Formula & Space group & Case & Method & Remark & Result & measured \\
\hline
orthorhombic TiHf2NbSi4 & Pmmm & - & PBEsol & - & E_f -0.51 eV atom⁻¹ & - \\
orthorhombic IrBiS & Pmn21 & - & PET-MAD-S 1.6 (machine-learned potential) & - & bulk modulus B 128 GPa & - \\
monoclinic GaAlO3 & Cm & -0.8% uniaxial strain along [001] & r2SCAN & - & theoretical electronic band gap 3.94 eV & GaAlO3 (alloy, R-3c): band gap 6.45 eV (film, XPS energy-loss onset) \\
Pb2CGe & R3m & +5.4% shear strain between [0001] and [1-100] & PBE+D3 & doubtful & Fermi-surface average of vF 7.917 10⁵ m/s & - \\
rhombohedral Hg2Zn5S6Se & R3m & - & SevenNet-l3i5 (machine-learned potential) & without LO-TO splitting & top zone-centre optical mode 316 cm⁻¹ & - \\
tetragonal GeBi2S2Te2 & I-4m2 & - & PBE & - & theoretical density 6.686 g/cm³; nearest-neighbor distance averaged over all atoms 2.862 angstrom; cell length a 6.019 angstrom; unit-cell edge length c 11.11 angstrom; average Bi-site bond length (6 nearest neighbors) 3.014 angstrom & - \\
trigonal ZrSi3C4 & P3m1 & - & LDA & - & volume per atom 11.6 A^3/atom & - \\
orthorhombic GeSnO4 & Cmmm & - & WC & without LO-TO splitting & top zone-centre optical mode 760 cm⁻¹ & - \\
trigonal WMoS2Se2 & P-3m1 & +1% uniaxial strain along [1-100], other dimensions held & r2SCAN+D3(BJ) & - & hole conductivity effective mass (directional harmonic mean) 1.055 m_e; E_strain 1.184 meV per atom; σ (uniaxial, tension positive) 2.118 GPa & - \\
AsI3 & R-3 & +1% uniaxial strain along [1-100] & PET-MAD-S 1.6+D3(BJ) (machine-learned potential) & - & volume per atom 38.2 A^3/atom & unstrained AsI3 (R-3): volume 40.19 Å³/atom (diffraction) \\
B4Ge & R-3m & - & rVV10 & - & DOS within ~0.4 eV of EF 0.047 states/eV per atom & - \\
RbBr2Cl & P4/mmm & - & PBEsol & doubtful & hole conductivity effective mass (directional harmonic mean) 2.200 m_e & - \\